Computed values

When SnGe3Te4 (Pm) is calculated with DD-RSH-CAM, the computed widest gap near the Fermi level is 0.449 eV and the computed gap between filled and empty levels is 0.449 eV.
When the neutral Sr self-interstitial (Sr_{i}) in rhombohedral Sr3MoO6 (R-3, no. 148) (40 atoms per supercell) is calculated with TASK, the computed widest gap near the Fermi level is 2.754 eV and the computed gap between filled and empty levels is 0.494 eV.
When La substituting for Ca in Ca2TeF2 (I4/mmm) (1 in 10) is calculated with rMS-RPBEl, the computed widest gap near the Fermi level is 1.652 eV and the computed gap between filled and empty levels is 0.550 eV.
We ran HSE12s on Se-site S (S_{Se}) in tetragonal BiSeO (I4/mmm, no. 139) (substitution level 1/10) and found that its computed widest gap near the Fermi level is 1.084 eV and its computed gap between filled and empty levels is 1.084 eV.
We ran HSE06 hybrid DFT on O-site H (H_{O}) (1-fold site) in orthorhombic V2O5 (Pmmn, no. 59) (dopant: H, 5%) (remark: doubtful) and found that its computed widest gap near the Fermi level is 2.021 eV. As measured, undoped V2O5 (orthorhombic layered (Pmmn)) has an optical gap of 2.38 eV (optical reflectance).
When In-site Y (Y_{In}) in a sheet of InCl3 (substitution level 1/8) is calculated with HSE06 hybrid DFT, the computed widest gap near the Fermi level is 5.425 eV and the computed gap between filled and empty levels is 5.425 eV.
We ran HSE12 on rhombohedral In3Al5P8 (R3m, no. 160) and found that its computed widest gap near the Fermi level is 2.143 eV and its computed gap between filled and empty levels is 2.143 eV.
When vanadium-site Ag (Ag_{V}) in fergusonite YVO4 (substitution level 1/4) is calculated with DFT (PBEsol), the computed widest gap near the Fermi level is 1.148 eV and the computed gap between filled and empty levels is 0.440 eV. Measurements on undoped YVO4 (I41/amd) find a band gap of 3.78 eV (optical absorption).